Computed values

SnBaS2 (#14), on the r2SCAN+rVV10 structure by GLLB-SC -> computed E_gap 3.02 eV [experiment: band gap 2.4 eV (monoclinic)]
1T-TiTe2 (P-3m1) by r2SCAN+rVV10 -> volume per atom 27.3 A^3/atom [experiment: volume 26.76 Å³/atom (diffraction)]